## RhSb (Pnma)
DFT-r2SCAN results
volume: 18.6 Å³/atom
experiment: volume 18.23 Å³/atom (diffraction)

## beryllium indium sulfide (BeIn2S4) (I-42m, #121)
DFT-r2SCAN results
volume: 22.8 Å³/atom